Calculated properties

NbMo2ReS8 in Imm2 (-1.5% equibiaxial strain in (010)) was studied in GFN1-xTB (tight binding), where its computed VBM–CBM gap equals 1.00 eV.
hexagonal GaN (-0.5% strain applied along the [0001] axis) was studied in AM05, where its computed VBM–CBM gap equals 2.03 eV. Experimentally, unstrained GaN (wurtzite, P63mc) has a band gap of 3.44 eV (300 K).
Within PBE+D3(BJ), vacancy-ordered double perovskite Cs2SnCl6 (+2% biaxial (001) strain at constant perpendicular cell length) is found to have a computed VBM–CBM gap of 2.67 eV. Experiment gives unstrained Cs2SnCl6 (Fm-3m) an optical gap of 4.39 eV (powder, UV-vis absorption edge).
Within HSE06@PBE, GaAlAsSb in Pmm2 (-2% equibiaxial strain in (001)) is found to have a computed VBM–CBM gap of 0.63 eV.
Within GW (G0W0 from PBE), ZnTe in F-43m (+3% uniaxial strain along [110]) is found to have a computed VBM–CBM gap of 1.59 eV. As measured, unstrained ZnTe (F-43m) has a band gap of 2.26 eV (bulk).
ScInN2 in R-3m was studied in GW (G0W0 from PBE), where its computed VBM–CBM gap equals 2.69 eV.
SnNCl in P3m1 (-2% uniaxial strain along [1-100]) was studied in PBE+D3(BJ), where its computed VBM–CBM gap equals 0.87 eV.
Within DFT-PBE, Hf3SnO8 in P-4m2 is found to have a computed VBM–CBM gap of 2.86 eV.
Within GW (G0W0 from PBE), O3-type NaCoO2 is found to have a computed VBM–CBM gap of 1.93 eV.
ScNbO4 in P-4m2 was studied in GW (G0W0 from PBE) (remark: doubtful: the step to a band edge, which was taken from another method's bands, may not hold here), where its computed VBM–CBM gap equals 3.01 eV. Experiment gives ScNbO4 (P2/c) an optical gap of 4.8 eV (from a fit with excitons, not a Tauc plot, at room temperature, by diffuse reflectance, on a powder).
FePd3Cu3Al in P-4m2 (+2.4% biaxial strain in the (001) plane) was studied in DFT-PBE, where its computed VBM–CBM gap equals 0.00 eV.
Within PBE0@PBE, Sb2SiWO8 in Pm is found to have a computed VBM–CBM gap of 4.12 eV.
SnSi2CGe2 in P3m1 (at p = 8 GPa) was studied in DFT (r2SCAN), where its computed VBM–CBM gap equals 0.00 eV.
CdZnO2 in Pmc21 was studied in DFT-PBE (remark: doubtful: the gap is so narrow that the bands may be crossed or inverted), where its computed VBM–CBM gap equals 0.13 eV.
demicheleite-(Cl) (BiSCl) in Pnma (+1.5% biaxial strain in the (001) plane) was studied in PBE0@PBE, where its computed VBM–CBM gap equals 3.05 eV. Experimentally, unstrained BiSCl (Pnma) has a band gap of 1.9 eV (powder).
CsTiICl2 in P4/mmm (-0.75% uniaxial strain along [100]) was studied in DFT-PBE, where its computed VBM–CBM gap equals 0.00 eV.